| crystal | symmetry | case | method | remark | calculated smallest direct gap [eV] | experiment |
|---|---|---|---|---|---|---|
| PbGe<sub>3</sub>S<sub>4</sub> | Pm | - | DFT (PBEsol) | - | 1.213 | - |
| ordered MgSe<sub>0.8</sub>Te<sub>0.2</sub> | I-4m2 | - | mBJ | - | 3.256 | - |
| NaGaTe2 | I4/mcm | on the lattice of NaInTe2 | HSE06 hybrid DFT | - | 1.082 | - |
| Sn<sub>2</sub>CdZnO<sub>6</sub> | Cm | - | revPBE | - | 1.160 | - |
| NbBiSn<sub>2</sub>O<sub>6</sub> | Pmm2 | - | HSE06@PBE | - | 2.718 | - |
| Ta<sub>2</sub>HfSrO<sub>8</sub> | Cm | (001) in-plane biaxial strain of +0.75% | DFT (PBE) | - | 3.570 | - |
| Pb<sub>4</sub>GeSeTe<sub>4</sub> | R3m | - | optB88-vdW | - | 0.538 | - |
| ScYO<sub>3</sub> | P3m1 | at 4.5 GPa | B3LYP | - | 6.158 | - |
| ordered Cd<sub>0.5</sub>Zn<sub>0.5</sub>S | P3m1 | - | DFT (PBE) | - | 1.270 | - |
| ZrSi<sub>2</sub>O<sub>6</sub> | C222 | at 4.5 GPa | DFT-LDA | - | 5.097 | - |
| Ca<sub>3</sub>AsSb | Pm-3m | - | PBE0@PBE | - | 1.627 | - |
| Ga<sub>2</sub>InP<sub>3</sub> | P3m1 | uniaxial strain ∥ [0001]: -1% | GW (G0W0 from PBE) | - | 1.803 | - |
| MoO<sub>3</sub> | - | freestanding sheet | PW91+SOC | - | 2.721 | - |
| CdI<sub>2</sub> | - | freestanding sheet, biaxially strained in plane by +4% | HSEsol | - | 3.680 | - |
| α-quartz GeO2 | P3221 | +2.4% biaxial strain in the (0001) plane, other dimensions held | WC | - | 3.211 | unstrained GeO2 (hexagonal, quartz type, P3121): band gap = 6.6 eV |
| ZnSnCd<sub>2</sub>O<sub>4</sub> | P4mm | - | HSE06 hybrid DFT | doubtful: the step to a band edge, which was taken from another method's bands, may not hold here | 1.719 | - |
| WTiYbO<sub>6</sub> | P4mm | - | DFT (PBEsol) | doubtful: the gap is so narrow that the bands may be crossed or inverted; 4f levels left out | 0.424 | - |
| GaIn<sub>2</sub>ScO<sub>6</sub> | R3 | (0001) in-plane biaxial strain of -2.4% | HSE06 hybrid DFT | - | 4.032 | - |
| SnI2 | - | sheet | PBE+D3 | - | 2.458 | - |
| PbCdO<sub>2</sub> | P4/nmm | - | HSE03 | - | 2.287 | - |
| Ta<sub>2</sub>O<sub>5</sub> | C2/m | - | optB88-vdW | - | 2.115 | Ta2O5 (Amm2): band gap = 4.0 eV (powder, diffuse reflectance) |
| Ti<sub>2</sub>BiNaO<sub>6</sub> | R3 | - | HSE06 hybrid DFT | - | 4.139 | Na0.5Bi0.5TiO3 (alloy, R3c): optical gap = 3.03 eV (ceramic, UV-visible) |
| Ge4SSe3 | Pm | -1% biaxial strain in the (001) plane | HSE06@PBE | - | 1.418 | - |
| TaScPb<sub>2</sub>O<sub>6</sub> | P4/mmm | - | GW (G0W0 from PBE) | - | 2.874 | - |